First-principles data

1. NbCo$_{4}$Ni (F$\bar{4}$3m), neutral Nb-on-Co antisite, 24-site supercell: HSE06 hybrid DFT density of states within about 0.4 eV of the Fermi level 0.354 states/eV per atom, spin polarisation near the Fermi level -24.95 %, net spin moment of the cell 22.64 μB, largest spin moment on one atom 2.062 μB
2. spodumene (LiAlSi$_{2}$O$_{6}$), (001)-oriented surface, 9.8 Å thick layer: HSE06 hybrid DFT ionization energy 7.37 eV
3. CaScZnGa, (110) thin film, roughly 7 angstroms thick: GGA-PBEsol work function 3.58 eV
4. Ga$_{8}$Al$_{3}$ (C2/m): DFT-LDA density of states within about 0.4 eV of the Fermi level 0.404 states/eV per atom
5. Zr$_{3}$CrSe$_{6}$ (R$\bar{3}$), W at the Zr position (site 2 of 2), 1 of 9 replaced: HSE06 hybrid DFT net spin moment of the cell 10.26 μB, largest spin moment on one atom 3.880 μB
6. KTl$_{4}$Br$_{5}$ (Immm), Se at the Br position (site 1 of 3), 1 of 15 replaced: LAK (remark: doubtful: it includes the strain energy of another functional's geometry) substitution energy 2.86 eV
7. V$_{4}$Mo (0001) (R$\bar{3}$m), 17.4 Å thick layer: r2SCAN+SOC surface energy 3.25 J/m²
8. La$_{2}$Rh$_{4}$AlGe$_{3}$ (P$\bar{4}$m2), neutral Al-on-La antisite, 40-atom simulation cell, with respect to the elemental phases: GGA-PBEsol formation energy 2.80 eV
9. Ti$_{2}$V$_{2}$CN$_{3}$ (R$\bar{3}$m): GGA-PBEsol volume 9.0 Å³ per atom
10. Ba$_{2}$ZrSnO$_{6}$ (I4/mmm), F at the O position, 1 of 18 replaced: GGA-PBEsol calculated gap between filled and empty levels 0.000 eV
11. Mg5Y (R32), neutral Y vacancy, 24-atom cell, Mg-rich: revTPSS (remark: doubtful: it includes the strain energy of another functional's geometry) formation energy 0.99 eV
12. SrMg$_{2}$Ti$_{2}$O$_{7}$ (Cm): optPBE-vdW (remark: doubtful) electron effective mass 1.23 electron masses
13. alpha-Si3N4 (P31c), Nb substituting for Si (site 2 of 2), 1 in 24: HISS (remark: doubtful: the cell isn't fully relaxed) calculated widest gap near the Fermi level 2.519 eV, calculated gap between filled and empty levels 2.519 eV, net spin moment of the cell 1 μB, largest spin moment on one atom 0.499 μB; vs measured: undoped Si3N4 (P31c): optical gap 5.6 eV (powder, diffuse reflectance edge)
14. Ba$_{2}$PtCuZn$_{6}$ (R$\bar{3}$m): DFT-LDA density of states within about 0.2 eV of the Fermi level 0.530 states/eV per atom
15. YSc3Ge8 (C222): HSE06 hybrid DFT density of states within about 0.4 eV of the Fermi level 0.333 states/eV per atom
16. Sr$_{8}$Ca (001) (I4/mmm), 5.9 Å thick layer: r2SCAN meta-GGA mean distance to the nearest neighbour 4.098 Å, distance between the film's outermost nuclei 2.955 Å, shortest distance between two atoms 4.034 Å
17. strontium orthosilicate (010) (Fddd), 10.2 Å thick layer: GGA-PBEsol calculated band gap 2.69 eV
18. BaO$_{6}$Br$_{2}$ (C2/c): r2SCAN meta-GGA lattice constant a 12.35 Å, lattice constant b 7.993 Å, lattice constant c 8.580 Å, density 3.993 g/cm³, mean distance to the nearest neighbour 1.787 Å, β of the conventional cell 129.5 °; vs measured: a = 13.315, b = 7.902, c = 8.58 Å (single crystal, single-crystal X-ray diffraction, on the paper's own axes)
19. La$_{2}$MnPt$_{4}$Si$_{3}$ (P$\bar{4}$m2), neutral La vacancy defect, 30-atom simulation cell, with respect to the elemental phases: MACE-MPA-0 (machine-learned potential) (remark: not the ground state) formation energy 3.94 eV
20. Sr$_{2}$Pd$_{6}$BSi (R$\bar{3}$m): SOGGA density of states within about 0.4 eV of the Fermi level 0.382 states/eV per atom
21. Hf$_{5}$Ge$_{3}$ (P6$_{3}$/mcm), Ru at the Hf position (15-fold site), 1 of 20 replaced: r2SCAN+SOC (remark: doubtful: it includes the strain energy of another functional's geometry) substitution energy 1.74 eV
22. Co$_{2}$AgAl (P$\bar{6}$m2): PET-OMat-S (machine-learned potential) formation energy 0.09 eV per atom
23. InAl$_{2}$GaP$_{3}$As (Pm): PBEsol+D3(BJ) (remark: doubtful) electron effective mass 0.31 electron masses
24. Pt$_{5}$PdCu$_{6}$ (P2/m): r2SCAN meta-GGA density of states within about 0.4 eV of the Fermi level 0.965 states/eV per atom
25. A15 Ti$_{3}$Ir, Mo at the Ir position, 1 of 8 replaced: r2SCAN meta-GGA lattice constant a 5.007 Å, mean distance from the doped site to its 12 nearest neighbours 2.831 Å, change in volume per atom 0.664 %
26. BaMg2AgGa (I4mm), neutral Ba vacancy, 25-atom cell: r2SCAN meta-GGA density of states within about 0.4 eV of the Fermi level 0.582 states/eV per atom
27. Mg2Cd2ZnS5 (Cm): TM calculated widest gap near the Fermi level 2.111 eV, calculated gap between filled and empty levels 2.111 eV
28. Sc$_{3}$Zn$_{2}$In (P4/mmm), Mg at the In position, 25% Mg doping: vdW-DF-C09 density of states within about 0.4 eV of the Fermi level 0.784 states/eV per atom
29. PbCaZnS$_{3}$ (Cmcm): SevenNet-0 (machine-learned potential) volume 23.9 Å³ per atom
30. DyTl$_{3}$ (Pm$\bar{3}$m), Cd at the Tl position, 1 of 24 replaced: GGA-PBEsol (remark: doubtful) density of states within about 0.4 eV of the Fermi level 1.515 states/eV per atom, spin polarisation near the Fermi level -71.71 %
31. SrAl4O7 (C2/c), Se substituting for Al (site 1 of 2), 1 in 8: r2SCAN meta-GGA (remark: doubtful: the result may have an error that comes from the set-up or the analysis) largest spin moment on one atom 0.221 μB
32. NbVC (P3m1), Ge at the C position (next to 6 V), 1 of 12 replaced: GGA-PBEsol density of states within about 0.4 eV of the Fermi level 0.680 states/eV per atom